crystal & space group & case & method & volume [Å³/atom] & experiment \\
\hline
ZrTiW2C3 & Cm & - & mBEEF & 12.0 & - \\
In2Ga3P5 & Cm & -2.4% uniaxial strain along [010] & r2SCAN meta-GGA & 22.0 & - \\
L12-ordered CoPt$_{3}$ & - & -0.75% uniaxial strain along [110] & MACE-MPA-0 (machine-learned potential) & 14.7 & unstrained CoPt3 (Pm-3m): volume 14.06 Å³/atom (diffraction) \\
Mg2TaS3 & P-3m1 & - & r2SCAN meta-GGA & 16.6 & - \\
ordered Ga$_{0.25}$Al$_{0.75}$Sb$_{0.25}$As$_{0.75}$ & P3m1, No. 156 & - & GFN1-xTB (tight binding) & 23.2 & - \\
ordered In$_{0.625}$Al$_{0.375}$P$_{0.5}$Sb$_{0.5}$ & R3m, No. 160 & - & HSE06 hybrid DFT & 28.0 & - \\
TaMn$_{4}$Al$_{3}$ & P4/mmm, No. 123 & - & PET-OMat-S (machine-learned potential) & 13.2 & - \\
VPtAl & P6$_{3}$/mmc, No. 194 & spins alternating (0001) planes & DFT (PBEsol) & 14.2 & - \\
W2FeB2 & P4/mbm & +1.5% uniaxial strain along [001] & DFT-LDA & 10.1 & - \\
WC-type molybdenum monocarbide & - & - & r²SCAN+rVV10 & 10.3 & - \\
Mg$_{4}$PdAg$_{2}$ & R$\bar{3}$m, No. 166 & - & MACE-MPA-0 (machine-learned potential) & 19.7 & - \\
ordered Cs$_{1.5}$Rb$_{0.5}$Se & P$\bar{4}$m2, No. 115 & - & r2SCAN meta-GGA & 48.6 & - \\
Ag$_{4}$Sn & R$\bar{3}$m, No. 166 & - & HSE06 hybrid DFT & 19.4 & - \\
FePdNi$_{6}$ & P$\bar{6}$m2, No. 187 & - & r2SCAN meta-GGA & 11.3 & - \\
TiPdPt$_{6}$ & C2/m, No. 12 & - & r2SCAN meta-GGA & 15.2 & - \\
NaLi5Se6 & R32 & - & r2SCAN meta-GGA & 20.2 & - \\
Ti2SiSbTe2 & P-4m2 & - & r²SCAN+rVV10 & 20.5 & - \\
Ge5Si4C & Imm2 & -1.5% biaxial strain in the (001) plane & MACE-MPA-0 (machine-learned potential) & 19.2 & - \\
V$_{2}$Ti$_{2}$O$_{7}$ & C2/m, No. 12 & - & r2SCAN meta-GGA & 12.1 & - \\
Al$_{3}$As$_{2}$Sb & Immm, No. 71 & - & HSE06 hybrid DFT & 19.8 & - \\
TeSO$_{4}$ & C2/c, No. 15 & at 4 GPa & r²SCAN+D3(BJ) & 15.3 & - \\
AlBiS$_{2}$ & P2/c, No. 13 & - & OFR2 & 21.6 & - \\
Au3Cd & I4/mmm & - & BEEF-vdW & 19.3 & Au3Cd (P4/mmm): volume 17.46 Å³/atom (diffraction) \\
ordered As$_{2}$Te$_{1.5}$S$_{1.5}$ & Cm, No. 8 & -1.2% biaxial strain in the (001) plane & rev-vdW-DF2 & 24.7 & - \\